DFT results

With r²SCAN, we obtain for the (10-11) surface of ordered K0.5Na0.5O (P6_3/mmc) a γ_surf of 0.51 J/m2.
Calculations on Ba1 Li2 Sc2 Te6 Y2 (R-3m) with r²SCAN yield an E_form of -1.43 eV/atom.
Calculations on MnNiSn (Cmcm) with r²SCAN yield an atomic volume of 15.3 Å3/atom.
Calculations on As3 Ge1 Si2 (C2/m) with TASK yield a theoretical smallest vertical gap minus fundamental gap at the TASK level of 0.35 eV.
Calculations on AlB2-type ScB2 (P6/mmm) (spin-orbit: if heavy) with linear response in r²SCAN yield an electron-phonon interaction constant λ of 0.32.
Calculations on Ag3Hg2In (P2/c) with r²SCAN yield a theoretical band gap Eg of 0.00 eV.
With r²SCAN, we obtain for Sc2VRu3 (P63/mmc) an E_form of -0.46 eV/atom.
With r²SCAN, we obtain for the (11-21) surface of Mg-Hg compound Mg2Hg (P6_222) a γ_surf of 0.59 J/m2.
Calculations on Ag1 Au1 Si1 Te4 Zn1 (I-4) with HSE yield an atomic volume of 29.7 Å3/atom.
Calculations on YSc6Se8 (yttrium scandium selenide) (Fm-3m) with r²SCAN yield a calculated density of 5.03 g/cc, a decomposition energy ΔEd (compound minus competing phases) of 24 meV per atom, a cohesion energy of 5.15 eV/atom and a D(EF) of 0.45 per eV per atom.
Calculations on SrAlSi5 (strontium aluminum silicide) (Pnma) with r²SCAN yield a calculated density of 2.96 g/cc, a decomposition energy ΔEd (compound minus competing phases) of 83 meV per atom, a cohesion energy of 4.24 eV/atom and a D(EF) of 0.14 per eV per atom.
With r²SCAN, we obtain for chalcopyrite MgSiP2 (I-42d) an atomic volume of 20.9 Å3/atom. As measured, it has a volume of 20.65 Å³/atom (diffraction).
With r²SCAN+rVV10, we obtain for the Ba-Ir-Bi compound Ba3IrBi (Cmcm) a shear modulus μ of 13 GPa and a Young's modulus of elasticity of 33 GPa.
Calculations on the (20-25) surface of Ca-Pt-In compound Ca2Pt3In (R-3m) with GGA-PBEsol yield a γ_surf of 1.22 J/m2.
With r²SCAN+rVV10, we obtain for K5InS4 (potassium indium sulfide) (Pbca) (temperature: 300) a four-phonon contribution to the total scattering rate of heat-carrying phonons at 300 K (BTE, r2SCAN) of 10.3 % and a phonon mean free path at which the normalized cumulative κL reaches 0.5 (BTE with r2SCAN, T = 300 K) of 9.6 nm.
With r²SCAN, we obtain for Cu1 Fe6 Ga2 Ge2 Te6 (P-3m1) an E_form of -0.14 eV/atom.